DFT results

Compound	Space group	System	Method	Result	experiment
PbGeTi<sub>2</sub>O<sub>6</sub>	P4/mmm, No. 123	-	DFT-PBE	calculated min. direct gap 1.777 eV	-
TiSnS4	P-3m1	+1.6% biaxial strain in the (0001) plane	PBEsol0	calculated min. direct gap 1.787 eV	-
Ta<sub>5</sub>WN<sub>6</sub>	Cm, No. 8	-	PET-OMAD-S (machine-learned potential)	lowest optical phonon frequency at Γ (imaginary shown as negative) 153.6 1/cm	-
ilmenite-type magnesium metagermanate	-	-	r2SCAN+rVV10	calculated band-gap energy 4.28 eV	MgGeO3 (Pbca): optical gap 5.68 eV (polycrystal, 295 K, diffuse reflectance)
YInAl<sub>2</sub>N<sub>4</sub>	Pmmm, No. 47	-	HSE06@PBE	calculated band-gap energy 2.07 eV	-
NiCu<sub>2</sub>	Fm-3m, No. 225	-	DFT-PBE	density 7.446 g/cm^3; nearest-neighbor distance averaged over all atoms 2.378 Å; lattice parameter a 5.493 Å; ⟨d<sub>NN</sub>⟩ (Cu site, 4-fold coordination) 2.378 Å	-
W<sub>3</sub>MoO<sub>12</sub>	P4, No. 75	-	DFT (r2SCAN)	calculated min. direct gap 1.156 eV	-
ScPb2BiO6	Amm2	-	SevenNet-l3i5 (machine-learned potential)	enthalpy of formation -1.58 eV atom⁻¹	-
HfZrSnSe<sub>6</sub>	P3m1, No. 156	-	LAK	electronic DOS in a window of about ±0.2 eV centered on the Fermi energy 0.330 states/eV per atom	-
ScAlN<sub>2</sub>	R-3m, No. 166	(11-20) plane strained biaxially by -1%	DFT-PBE	calculated band-gap energy 0.71 eV	-
Au5Sn	R32	-	DFT-PBE	electronic DOS in a window of about ±0.2 eV centered on the Fermi energy 0.280 states/eV per atom	-
AgAl	R-3m, No. 166	ε_[1-100] = -3%, uniaxial	DFT-PBEsol	calculated band-gap energy 0.00 eV	-